## orthorhombic ZnGaGeN$_{3}$ [Pna2$_{1}$]
HSE06 results
calculated band gap E$_{g}$: 3.17 eV
measured: ZnGaGeN3 (alloy, P63mc): band gap 3.03 eV (diffuse reflectance)

## NiNb2O6 [P21/c]
r2SCAN+U results
net magnetization: 0.00 μB per atom

## monoclinic Y$_{2}$Mo$_{4}$O$_{15}$ [P2$_{1}$/c]
r2SCAN results
formation energy: -2.61 eV atom⁻¹

## cubic Sc$_{3}$Se$_{4}$ [Pm$\bar{3}$m]
r2SCAN+rVV10, from the Fermi surface results
average plasma frequency: 3.52 eV

## HfO2 [C2/m], (001) surface
r2SCAN results
ionisation energy: 6.76 eV

## trigonal La$_{6}$O$_{8}$(O$_{2}$) [P$\bar{3}$1m]
r2SCAN results
ρ: 6.31 g cm⁻³
energy relative to competing phases: 83 meV/atom
atomization energy per atom: 6.65 eV atom⁻¹

## Ba2Hg(BO3)2 [Pbcn]
r2SCAN0 results
V/N: 17.6 Å³ per atom

## tetragonal Bi$_{2}$OS$_{2}$ [P4/nmm]
HSE06+D3 results
calculated min. direct gap: 1.21 eV
ρ: 7.94 g cm⁻³
energy relative to competing phases: 2 meV/atom
measured: band gap 0.99 eV (tetragonal layered, CeOBiS2 type, powder, diffuse reflectance)

## Mg2Pt3O8 [R-3m]
r2SCAN results
ρ: 8.23 g cm⁻³
energy relative to competing phases: 152 meV/atom
atomization energy per atom: 4.54 eV atom⁻¹

## hexagonal MnBe$_{3}$ [P6$_{3}$/mmc], (10$\bar{1}$0) face
r2SCAN results
electron work function: 4.71 eV

## Rb3As4OCl6F7 [P1]
HSE06 results
electronic contribution to the dielectric constant: 2.31
frequency of the softest optical mode at the Brillouin-zone center: 17 cm^-1
highest Γ-point phonon frequency including LO–TO splitting: 812 cm^-1

## Li2In3Sn3 [I-4m2]
r2SCAN results
ρ: 5.33 g cm⁻³
energy relative to competing phases: 13 meV/atom
atomization energy per atom: 2.72 eV atom⁻¹
N(E$_{F}$): 0.26 per eV per atom

## tetragonal CuBe$_{4}$O$_{5}$ [P$\bar{4}$m2]
r2SCAN+U results
ρ: 3.94 g cm⁻³
energy relative to competing phases: 22 meV/atom

## Zn2SnSiN4 [I-4]
HSE06 results
formation energy: -0.40 eV atom⁻¹

## hexagonal In$_{3}$W$_{2}$Se$_{7}$ [P$\bar{6}$], (11$\bar{2}$5) face
r2SCAN+rVV10 results
remark: may be polar
specific surface energy: 0.70 J m-2

## orthorhombic Ca$_{2}$ReC$_{2}$ [Pnma]
r2SCAN results
ρ: 5.35 g cm⁻³
energy relative to competing phases: 53 meV/atom
atomization energy per atom: 5.49 eV atom⁻¹
N(E$_{F}$): 0.22 per eV per atom

## rhombohedral BaLaThCu$_{3}$Sb$_{4}$ [R3m]
HSE06 results
calculated band gap E$_{g}$: 0.00 eV

## orthorhombic YInN$_{2}$ [Pna2$_{1}$]
r2SCAN results
formation energy: -0.91 eV atom⁻¹

## Ce2CH2 [P-3m1]
r2SCAN+D4 results
formation energy: -0.54 eV atom⁻¹

## orthorhombic YTiSbO$_{6}$ [Pna2$_{1}$]
r2SCAN results
formation energy: -2.88 eV atom⁻¹

## Mg3VO4 [R-3m]
r2SCAN+U results
mean free path at which the normalized cumulative κ$_{ph}$ reaches 0.5 at room temperature in r²SCAN+U BTE calculations: 24.4 nm
r2SCAN+U BTE 4ph share of heat-carrying phonon scattering at room temperature: 8.5 %

## hexagonal SrCo$_{2}$Ga$_{3}$Al$_{6}$ [P6/mmm], (11$\bar{2}$0) face, treated as non-magnetic
r2SCAN results
electron work function: 4.06 eV

## InSb10Te [P3m1]
r2SCAN+rVV10 results
mean interband contribution to Im ε between 800 and 2500 nm: 47.3
spectrally averaged (700–1350 nm) volume-normalised absorption of a small nanosphere in water: 2.3 μm² per μm³
spectrally averaged (400–700 nm) volume-normalised absorption of a small nanosphere in water: 8.3 μm² per μm³

## orthorhombic Ta$_{2}$Mo$_{4}$C$_{3}$N$_{3}$ [Pmm2]
r2SCAN results
V/N: 10.4 Å³ per atom

## rhombohedral In$_{2}$BiTe [R$\bar{3}$m], start: r²SCAN
G0W0 from r2SCAN results
inelastic lifetime τ of 2 eV electrons in the G0W0 approximation: 10.3 fs
inelastic mean free path of electrons at 2 eV from one-shot GW: 8.7 nm
G0W0 quasiparticle lifetime of holes 2 eV below the Fermi level: 6.2 fs
hole IMFP at 2 eV (G0W0): 4.3 nm
inelastic mean free path of electrons at 5 eV from one-shot GW: 2.7 nm

## monoclinic HfMoO$_{4}$ [C2/m]
r2SCAN+U results
formation energy: -2.92 eV atom⁻¹

## hexagonal Ta$_{2}$IrAl$_{3}$ [P6$_{3}$/mmc], (20$\bar{2}$1) face
PBEsol results
specific surface energy: 2.30 J m-2

## orthorhombic TlYHgTe$_{3}$ [Cmcm]
r2SCAN results
net magnetization: 0.00 μB per atom

## orthorhombic germanium(II) sulfide
r2SCAN+rVV10 results
V/N: 20.9 Å³ per atom
measured: volume 20.54 Å³/atom (diffraction)

## Hg4Ni4OF13 [F-43m]
r2SCAN results
net magnetization: 0.00 μB per atom

## orthorhombic BaB$_{2}$C$_{16}$ [Cmmm]
r2SCAN results
G-modulus: 68 GPa
Young modulus: 169 GPa

## rhombohedral SiS$_{2}$F$_{12}$ [R$\bar{3}$]
optB86b-vdW results
net magnetization: 0.00 μB per atom